Simulation summary

MnP-type FeAs in Pnma | WC | maximum local spin moment: 1.273 μB; vs observed: ordered moment = 0.5 μB (MnP type, for Fe, double-helical magnetic order)
SnHfS4, freestanding sheet | HSEsol | ionization potential: 7.28 eV
Cd6S3Te2Se in P31m | PET-OMAD-S (machine-learned potential) | atomic volume: 28.3 Å3/atom
orthorhombic GaAgCoSb in Pmn21 | PET-OMat-S (machine-learned potential) | formation energy per atom: 0.06 eV atom⁻¹
tetragonal AZTS in I-42m | DFT (PBEsol) | elastic Debye temperature θD: 233.7 K
Pd2Si in Fm-3m | PET-OMat-S (machine-learned potential) | bulk modulus: 157 GPa
tetragonal NiRhAs in P4/nmm | DFT (PBE) | atomic volume: 13.7 Å3/atom; vs observed: volume = 12.93 Å³/atom (diffraction)
galena (lead sulphide) in Fm-3m, (001) plane strained biaxially by -0.5% | PET-OMat-S (machine-learned potential) | atomic volume: 26.8 Å3/atom; vs observed: unstrained PbS (Fm-3m): volume = 25.86 Å³/atom (120 K, diffraction)
WN in P63mc | PET-OMat-S (machine-learned potential) | G_VRH: 91.92 GPa | Hill Young's modulus EH: 250.2 GPa | elastic stiffness c11: 403.3 GPa | elastic stiffness c12: 249.9 GPa | elastic stiffness c13: 179.6 GPa | elastic stiffness c33: 723.6 GPa; vs observed: WN (phase not stated): Young's modulus = 390 GPa (single crystal)
La2PbHfO6 in P4/mmm | DFT (PBEsol) (remark: doubtful) | electronic DOS in a window of about ±0.2 eV centered on the Fermi energy: 0.616 states/eV per atom
double perovskite LiSr2ReO6 in Fm-3m, +3% uniaxial strain along [111], other dimensions held | PBE0 | computed Eg: 3.81 eV
trigonal Al3Ag2 in P-3m1, uniaxially strained by -3% along [0001] | r2SCAN meta-GGA | average transverse strain: 0.663 %
trigonal GaInCu2O4 in P-3m1 | DFT (PBE) (remark: doubtful: the gap is so narrow that the bands may be crossed or inverted) | computed Eg: 0.08 eV
tetragonal LISe in I4/mcm | DFT-LDA | effective mass of electrons: 0.20 m_0
rhombohedral TaTiCN in R3m, at a pressure of 2 GPa | DFT (PBEsol) | electronic DOS in a window of about ±0.2 eV centered on the Fermi energy: 0.312 states/eV per atom | average Fermi velocity: 7.147 10⁵ m/s
WZ aluminium arsenide | DFT (PBE) | atomic volume: 23.5 Å3/atom; vs observed: AlAs (F-43m): volume = 22.67 Å³/atom (diffraction)